DFT results

| compound | symmetry | case | functional | remark | result | experimental value |
|---|---|---|---|---|---|---|
| BaAu2O2 | I41/amd | neutral Ba vacancy, 30-atom cell | hybrid DFT (HSE06) | - | theoretical widest gap near the Fermi level 2.388 eV; theoretical gap between filled and empty levels 0.061 eV | - |
| monoclinic AuNaS2O8 | P21/c, No. 14 | neutral O vacancy (V(O)) (site 1 of 4), 48-atom simulation cell | PBEsol0 | - | theoretical widest gap near the Fermi level 3.660 eV; theoretical gap between filled and empty levels 3.660 eV | - |
| chalcopyrite-type CuPN2 | - | Sn-for-Cu substitution (Sn(Cu)), 1 in every 8 substituted | WC | - | theoretical widest gap near the Fermi level 0.547 eV; theoretical gap between filled and empty levels 0.000 eV | - |
| Fr2NaTlCl6 | Fm-3m | Li substituting for Na, 1 in 4 | DFT-PBEsol | - | theoretical widest gap near the Fermi level 2.685 eV; theoretical gap between filled and empty levels 1.782 eV | - |
| Li2BaCaP2 | P-3m1 | neutral Ar interstitial, 54-atom cell | DD-r²SCANH | - | theoretical widest gap near the Fermi level 1.664 eV; theoretical gap between filled and empty levels 1.664 eV | - |
| triclinic Pb7Se3Te4 | P1, No. 1 | - | DFT (r2SCAN) | - | theoretical widest gap near the Fermi level 0.832 eV; theoretical gap between filled and empty levels 0.832 eV | - |
| rhombohedral MgCaLi2Cl6 | R3, No. 146 | Sb-for-Mg substitution (Sb(Mg)), 1 in every 4 substituted | hybrid DFT (HSE06) | - | theoretical widest gap near the Fermi level 2.146 eV; theoretical gap between filled and empty levels 2.116 eV; net spin moment of the cell 1 μB; largest spin moment on one atom 0.430 μB | - |
| monoclinic GaIn3Se2S2 | Cm, No. 8 | - | HSE06+D3(BJ) | - | theoretical widest gap near the Fermi level 2.067 eV; theoretical gap between filled and empty levels 2.067 eV | - |
| monoclinic SnHgAg2STe3 | Cm, No. 8 | - | hybrid DFT (HSE06) | - | theoretical widest gap near the Fermi level 0.406 eV; theoretical gap between filled and empty levels 0.406 eV | - |
| Zn3Se2Te | P3m1 | neutral O interstitial, 48-atom cell | SCAN+rVV10 | - | theoretical widest gap near the Fermi level 0.923 eV; theoretical gap between filled and empty levels 0.923 eV | - |
| triclinic ZnCrSF5 | P1, No. 1 | - | hybrid DFT (HSE06) | - | theoretical widest gap near the Fermi level 2.950 eV; theoretical gap between filled and empty levels 2.950 eV; largest spin moment on one atom 2.573 μB | - |
| RbEuAsS3 | P21/c | - | hybrid DFT (HSE06) | - | theoretical widest gap near the Fermi level 2.327 eV; theoretical gap between filled and empty levels 2.327 eV; largest spin moment on one atom 6.941 μB | band gap = 2.0 eV |
| zinc aluminate spinel | Fd-3m, No. 227 | Pt-for-Zn substitution (Pt(Zn)), 1 in every 4 substituted | DFT (r2SCAN) | doubtful | theoretical widest gap near the Fermi level 0.921 eV | - |
| triclinic ordered Sn0.25Si0.75 | P1, No. 1 | - | hybrid DFT (HSE06) | - | theoretical widest gap near the Fermi level 0.839 eV; theoretical gap between filled and empty levels 0.839 eV | - |
| Mn2CdBr6 | - | neutral Mn vacancy (V(Mn)) in a sheet, 36-atom simulation cell | hybrid DFT (HSE06) | - | theoretical widest gap near the Fermi level 3.074 eV; theoretical gap between filled and empty levels 0.110 eV; net spin moment of the cell 33 μB; largest spin moment on one atom 4.636 μB | - |
| fischesserite AuAg3Se2 | - | P-for-Se substitution (P(Se)), 1 in every 8 substituted | AK13 | - | theoretical widest gap near the Fermi level 0.755 eV; theoretical gap between filled and empty levels 0.000 eV | undoped AuAg3Se2 (I4132): band gap = 0.9 eV (powder, diffuse reflectance) |
| monoclinic GaB4As5 | Cm, No. 8 | Al-for-Ga substitution (Al(Ga)), 1 in every 5 substituted | hybrid DFT (HSE06) | - | theoretical widest gap near the Fermi level 1.077 eV; theoretical gap between filled and empty levels 1.077 eV | - |
| Ca2ZrO4 | Pbam | P substituting for O (5-fold site), 1 in 16 | BEEF-vdW | - | theoretical widest gap near the Fermi level 1.740 eV; theoretical gap between filled and empty levels 0.491 eV | - |
| monoclinic SnAgYTe3 | P21/m, No. 11 | - | vdW-DF-cx | - | theoretical widest gap near the Fermi level 0.892 eV; theoretical gap between filled and empty levels 0.892 eV | - |
| trigonal vanadium(II) bromide | P-3m1, No. 164 | neutral He interstitial (He(i)), 27-atom simulation cell | r²SCAN+D3(BJ) | not the ground state | theoretical widest gap near the Fermi level 2.132 eV; theoretical gap between filled and empty levels 2.132 eV | - |
| tetragonal perovskite TiSnO3 | - | - | r²SCAN+rVV10 | - | theoretical widest gap near the Fermi level 1.153 eV; theoretical gap between filled and empty levels 1.153 eV | TiSnO3 (R-3): band gap = 1.82 eV (powder, diffuse reflectance) |
| monoclinic Ga2S3 | Cc | - | HISS | - | theoretical widest gap near the Fermi level 3.608 eV; theoretical gap between filled and empty levels 3.608 eV | optical gap = 3.44 eV (α, monoclinic) |
| rhombohedral AlIn3Zn2O8 | R-3m, No. 166 | neutral Al-on-In antisite (Al(In)), 28-atom simulation cell | hybrid DFT (HSE06) | - | theoretical widest gap near the Fermi level 3.337 eV; theoretical gap between filled and empty levels 3.337 eV | - |
| monoclinic Cd4Mg3S6Se | Cm, No. 8 | - | DFT (LDA) | - | theoretical widest gap near the Fermi level 1.364 eV; theoretical gap between filled and empty levels 1.364 eV | - |